DFT results

According to HSE06 hybrid DFT, perovskite KMgF3 [Pm-3m] has a computed electronic band gap of 9.66 eV. At the HSE06 hybrid DFT level, CuFeS2 [I-42d] shows a computed electronic band gap of 1.57 eV. When it is measured, the band gap is 0.53 eV (chalcopyrite, 298 K). At the HSE06 hybrid DFT level, Al2H3F3 [R-3] shows a computed electronic band gap of 4.60 eV. According to HSE06 hybrid DFT, Mg2GeS4 [Fd-3m] has a computed electronic band gap of 1.25 eV. According to HSE06 hybrid DFT, orthorhombic Ag₃SbS₄ [Pmn2₁, #31] has a computed electronic band gap of 1.19 eV. According to r2SCAN meta-GGA, Ta2N3 [P-4m2] has a computed electronic band gap of 0.00 eV. At the r2SCAN meta-GGA level, trigonal ordered Cs₁.₅Na₀.₅WO₄ [P3̄m1, #164] shows a computed electronic band gap of 5.71 eV. At the r2SCAN meta-GGA level, rhombohedral LuBi₃O₆ [R3̄, #148] shows a computed electronic band gap of 2.75 eV. According to r2SCAN meta-GGA, rhombohedral Ba₂AcNbO₆ [R3̄, #148] has a computed electronic band gap of 3.73 eV. At the r2SCAN meta-GGA level, cubic ordered BaHf₀.₅Ti₀.₅O₃ [Fm3̄m, #225] shows a computed electronic band gap of 2.90 eV. Measurements on BaHf0.5Ti0.5O3 (alloy, amorphous) find an optical gap of 4.6 eV (film, direct allowed transition fit, spectroscopic ellipsometry). According to HSE06+D3, orthorhombic CuAlSiSe₄ [P222, #16] has a computed electronic band gap of 1.99 eV. According to r2SCAN meta-GGA, LaNiSn2 [Cmcm] has a computed electronic band gap of 0.00 eV. At the HSE06 hybrid DFT level, monoclinic Li₃TcO₅ [P2₁/m, #11] shows a computed electronic band gap of 2.94 eV. At the HSE06 hybrid DFT level, hexagonal SrBeSi [P6₃/mmc, #194] shows a computed electronic band gap of 0.00 eV. According to HSE06 hybrid DFT, rhombohedral Ba₂CuO₂Br [R3̄m, #166] has a computed electronic band gap of 3.82 eV. At the r2SCAN meta-GGA level, trigonal Ba₂IrGa [P3̄m1, #164] shows a computed electronic band gap of 0.00 eV. According to HSE06 hybrid DFT, hexagonal LiTm₂AsS₂ [P6₃/mmc, #194] (remark: 4f levels left out) has a computed electronic band gap of 0.95 eV. At the DFT (PBE) level, B2 LaCd shows a computed electronic band gap of 0.00 eV. According to DD-r²SCANH with spin-orbit coupling, cubic CsSrH₃ [Pm3̄m, #221] has a computed electronic band gap of 5.29 eV. According to HSE06 hybrid DFT, tetragonal Zn₂GeS₄ [I4̄2m, #121] has a computed electronic band gap of 3.65 eV. According to HSE06 hybrid DFT, monoclinic ordered Mg₀.₈Cd₀.₂O [C2/m, #12] has a computed electronic band gap of 4.43 eV. At the HSE06 hybrid DFT level, GaRhF6 [R-3] shows a computed electronic band gap of 3.96 eV. According to DD-r²SCANH, alpha-MgCl₂ [R3̄m, #166] has a computed electronic band gap of 9.02 eV. When it is measured, the band gap is 9.2 eV. At the HSE06 hybrid DFT level, BiICl2 [P21/m] shows a computed electronic band gap of 2.47 eV. According to r²SCAN+U, tetragonal Ag₈Cr₃O₁₃ [P4̄, #81] has a computed electronic band gap of 0.94 eV. According to r²SCAN+rVV10, rhombohedral PbTi(BO₃)₂ [R3̄, #148] has a computed electronic band gap of 2.78 eV. According to DD-r²SCANH, AlPO4 [Cmcm] has a computed electronic band gap of 9.61 eV. In the lab, AlPO4 (phase not stated) shows an optical gap of 8.1 eV. At the HSE06 hybrid DFT level, cubic BP shows a computed electronic band gap of 1.96 eV. As measured, it has a band gap of 2.0 eV (300 K). At the r2SCAN meta-GGA level, orthorhombic CsAu₄Sn₂ [Fmm2, #42] shows a computed electronic band gap of 0.00 eV. According to r2SCAN meta-GGA, rhombohedral Ca₂H₂S₃ [R3̄m, #166] has a computed electronic band gap of 3.36 eV. According to HSE06 hybrid DFT, trigonal LiBiWO₆ [P312, #149] has a computed electronic band gap of 2.25 eV. According to HSE06 hybrid DFT, hexagonal CeAsH [P6₃/mmc, #194] has a computed electronic band gap of 0.84 eV.